Computed values

compound, space group, system, experiment, theory, remark, result
ordered Hf0.25Ti0.75O2, "C222, no. 21", "(001) biaxial strain, ε∥ = -3%, ε⊥ = 0", -, DFT (PBEsol), -, mean nearest-neighbour distance 1.900 Å; distance from titanium to the closest atom in its first coordination shell 1.874 Å; first-shell Ti bond distance (max.) 2.017 Å
Ga1 Mn3, "Pm-3n, no. 223", -, -, DFT (PBE), not the ground state; without LO-TO splitting, highest-frequency Γ mode without LO–TO splitting 300 1/cm
Mn1 O9 P2 Sr2, "P2_1/m, no. 11", -, -, PBE+U, -, E_form -2.91 eV/atom
NbWS3Te, P3m1, -2% biaxial strain in the (0001) plane, -, PBE+D3(BJ), -, ε⊥ (normal to the (0001) plane) 1.218 %
C1 Ge3 Si2 Sn2, "R3m, no. 160", (0001)-plane biaxial strain: -1%, -, DFT (PBEsol), -, mean atomic volume 21.1 Å³/atom
2H-zinc(II) selenide, -, (0001)-plane biaxial strain: -1%, unstrained ZnSe (P63mc): volume = 22.39 Å³/atom (diffraction), PET-MAD-S 1.6 (machine-learned potential), -, mean atomic volume 22.5 Å³/atom
Ag1 Dy1 O2, "I4_1/amd, no. 141", -, -, HSE03, -, largest single-site spin moment (m_max) 4.940 Bohr magnetons
ordered W0.75Mo0.25O3, "Pmm2, no. 25", (001)-plane biaxial strain: -1.6%, -, PET-MAD-S 1.6 (machine-learned potential), without LO-TO splitting, highest-frequency Γ mode without LO–TO splitting 1074 1/cm
hexagonal iron(II) telluride, -, initial structure: Pnma, -, SevenNet-0 (machine-learned potential), -, E_form -0.02 eV/atom
GaBi (gallium bismuthide), "R-3m, no. 166", -, -, DFT (PBE), -, "near-Fermi-level density of states (DOS, window half-width ≈ 0.2 eV) 0.569 states/eV per atom"
ordered K0.5Na0.5F, "R-3m, no. 166", -, -, DFT (PBEsol), -, mean atomic volume 15.3 Å³/atom
Co1 Ge2 Ni3 Si2, "Pm, no. 6", "ε_[001] = +1%, uniaxial", -, WC, -, "near-Fermi-level density of states (DOS, window half-width ≈ 0.2 eV) 0.309 states/eV per atom"
tetragonal BiOBr, P4/nmm, -, -, r2SCAN meta-GGA, -, hole effective mass (harmonic mean over directions) 0.967 m0
skutterudite iron triantimonide, -, -, -, r2SCAN meta-GGA, -, net magnetic moment μ 0.25 μB/atom
Ag3 Al4 Ni1, "R3, no. 146", -, -, PET-OMat-S (machine-learned potential), -, wavenumber of the lowest-lying optical phonon at the Brillouin zone centre (negative if imaginary) 75.29 1/cm
Pb2GaNbO6, P4/mmm, -, -, DFT (PBE), -, hole effective mass (harmonic mean over directions) 0.510 m0
anatase TiO2, I41/amd, -, band gap = 3.2 eV (anatase), r2SCAN meta-GGA, -, theoretical electronic band gap 2.53 eV
hexagonal barium cobaltite, -, -, "ordered moment = 0.53 μB (for Co, by neutron diffraction, on a powder)", PBE+rVV10L, -, "near-Fermi-level density of states (DOS, window half-width ≈ 0.2 eV) 0.477 states/eV per atom; spin polarization near the Fermi level -95.36 %; largest single-site spin moment (m_max) 0.772 Bohr magnetons"
Au2 O4 Zn1, "I4_1/amd, no. 141", -, -, r2SCAN meta-GGA, without LO-TO splitting, highest-frequency Γ mode without LO–TO splitting 708 1/cm
VNbN2, Pmm2, -, -, DFT (PBE), -, theoretical electronic band gap 0.00 eV
As3 Ga2 In1, "I-4m2, no. 119", (001)-plane biaxial strain: +1.2%, -, GFN1-xTB (tight binding), without LO-TO splitting, highest-frequency Γ mode without LO–TO splitting 231 1/cm
Co1 Hg1 Pb4, "I422, no. 97", -, -, SevenNet-0 (machine-learned potential), -, compression modulus 49 GPa
Ag (elemental silver), "R-3m, no. 166", -, -, DFT-LDA, -, "near-Fermi-level density of states (DOS, window half-width ≈ 0.2 eV) 0.285 states/eV per atom; average electron speed at the Fermi level 12.86 10⁵ m/s"
Mo1 Re1 S8 Ti2, "P3m1, no. 156", +4.5% shear deformation between [11-20] and [1-100], -, PBE+D3(BJ), -, mean nearest-neighbour distance 2.392 Å; distance from molybdenum to the closest atom in its first coordination shell 2.398 Å; first-shell Mo bond distance (max.) 2.442 Å
ordered Hf0.4Zr0.6N, "I4/mmm, no. 139", -, -, DFT (PBEsol), -, "near-Fermi-level density of states (DOS, window half-width ≈ 0.2 eV) 0.320 states/eV per atom"
Ca3 Pb1 Se1, "Pm-3m, no. 221", at p = 1 GPa, -, rSCAN, "doubtful: differences from other cells or methods may come from unequal k-meshes, smearings or other settings", isotropic aggregate VP 4.044 km s⁻¹; transverse wave speed cT in a polycrystalline solid 2.421 km s⁻¹; elastic Debye temperature θD 250.9 K
Hg1 O6 Os1 Sr2, "Fm-3m, no. 225", -, -, SCAN, -, net magnetic moment μ 0.20 μB/atom
O6 Te1 W1, "P4mm, no. 99", -, -, DFT (PBEsol), -, E_form -1.51 eV/atom
Mn6RuPtN2, P4/mmm, -2% biaxial strain in the (110) plane, -, DFT (PBE), doubtful, "near-Fermi-level density of states (DOS, window half-width ≈ 0.2 eV) 0.719 states/eV per atom; spin polarization near the Fermi level 14.49 %; largest single-site spin moment (m_max) 3.124 Bohr magnetons; strain energy 9.253 meV atom⁻¹; mean in-plane normal stress in the tension-positive convention -6.540 GPa"
brucite H2MgO2, -, -, -, r2SCAN+rVV10, -, theoretical electronic band gap 5.25 eV
MgTi2O4, Fd-3m, -, -, DFT (PBEsol), -, mean atomic volume 10.7 Å³/atom
Hf2 N5 Ti2 V1, "R-3m, no. 166", -, -, PET-OMAD-S (machine-learned potential), without LO-TO splitting, highest-frequency Γ mode without LO–TO splitting 606 1/cm